Simulation summary

We ran DFT-r2SCAN on trigonal Ge2 Hf3 N10 Sc4 [P-3m1] and found that its net spin moment is 0.00 μB/atom.
We ran DFT-HSE06 on orthorhombic Mg2 N2 Sr1 [Pnma] and found that its net spin moment is 0.00 μB/atom.
We ran r²SCAN+U on cubic Mo2 O4 Zn1 [Fd-3m] and found that its net spin moment is 0.00 μB/atom.
We ran DFT-r2SCAN on TiVN2 [R-3m] and found that its net spin moment is 0.00 μB/atom.
We ran DFT-HSE06 on cubic Mg1 Pb1 S8 Sc4 [F-43m] and found that its net spin moment is 0.00 μB/atom.
When tetragonal Al2 Mg1 P4 Si1 [I-4] is calculated with DFT-r2SCAN, the net spin moment is 0.00 μB/atom.
When RbSnGeSbTe [P42] is calculated with DFT-HSE06, the net spin moment is 0.00 μB/atom.
We ran r²SCAN+rVV10 on rhombohedral As3 Cd3 Ge1 Hg3 Se12 Tl1 [R3] and found that its net spin moment is 0.00 μB/atom.
We ran DFT-r2SCAN on tetragonal Ag4 Cd7 La1 [I-4] and found that its net spin moment is 0.00 μB/atom.
When tetragonal Al2 Bi1 S4 [P4/nnc] is calculated with r²SCAN+rVV10, the net spin moment is 0.00 μB/atom.
We ran r²SCAN+rVV10 on tetragonal As1 Cu1 In2 Te2 [I-4m2] and found that its net spin moment is 0.00 μB/atom.
We ran DFT-HSE06 on monoclinic Al2 La4 O9 [P21/c] and found that its net spin moment is 0.00 μB/atom.
We ran r²SCAN+rVV10 on Si2(CN2)N2 [Cmc21] and found that its net spin moment is 0.00 μB/atom.
When monoclinic plutonium trioxide (PuO3) [C2/c] is calculated with DFT-r2SCAN, the net spin moment is 0.50 μB/atom.
We ran r²SCAN+rVV10 on TlOs2O2Br4 [Cmmm] and found that its net spin moment is 0.00 μB/atom.
When orthorhombic F10 H5 Li4 Mg4 Rb3 [Amm2] is calculated with r²SCAN+rVV10, the net spin moment is 0.00 μB/atom.
We ran DFT-r2SCAN on NiCu2Al6 [I4/mmm] and found that its net spin moment is 0.00 μB/atom.
When orthorhombic Re1 S8 Ta1 W2 [Cmcm] is calculated with HSE06+D3, the net spin moment is 0.00 μB/atom.
When rhombohedral Ag1 Ba1 Cr1 O6 Te1 [R3] is calculated with DFT-r2SCAN, the net spin moment is 0.30 μB/atom.
When rhombohedral Au1 Cl6 Ge2 Li1 [R-3] is calculated with DFT-r2SCAN, the net spin moment is 0.00 μB/atom.
We ran DFT-HSE06 on Pb4La2O7 [P-1] and found that its net spin moment is 0.00 μB/atom.
When pyrochlore Lu2Mn2O7 is calculated with r²SCAN+U, the net spin moment is 0.55 μB/atom. Experiment gives it a saturation moment per atom of 0.4727 μB (powder, 5 K, magnetization versus field).
We ran r²SCANh on hexagonal silicon carbide (SiC) [P6222] and found that its net spin moment is 0.00 μB/atom.
We ran r²SCAN+rVV10 on monoclinic Bi1 Mg1 Sb2 [P21/m] and found that its net spin moment is 0.00 μB/atom.
We ran r²SCAN+rVV10 on ZrCl2 [P63/mmc] and found that its net spin moment is 0.00 μB/atom.
We ran r²SCAN+U on monoclinic Cu1 La3 O6 [P2/m] and found that its net spin moment is 0.00 μB/atom.
When tetragonal aluminum tantalate (AlTaO4) [I41md] is calculated with DFT-HSE06, the net spin moment is 0.00 μB/atom.
We ran DFT-r2SCAN on TiV4Al2C3 [R-3m] and found that its net spin moment is 0.00 μB/atom.
We ran DFT-r2SCAN on tetragonal As4 Ge2 Mg1 Zn1 [I-4] and found that its net spin moment is 0.00 μB/atom.
We ran r²SCAN+rVV10 on hexagonal B4 Ga1 N4 [P-6m2] and found that its net spin moment is 0.00 μB/atom.
We ran DFT-r2SCAN on hexagonal Al2 Mo3 O8 [P63mc] and found that its net spin moment is 0.00 μB/atom.
When trigonal N12 Zr11 [P-3m1] is calculated with DFT-r2SCAN, the net spin moment is 0.00 μB/atom.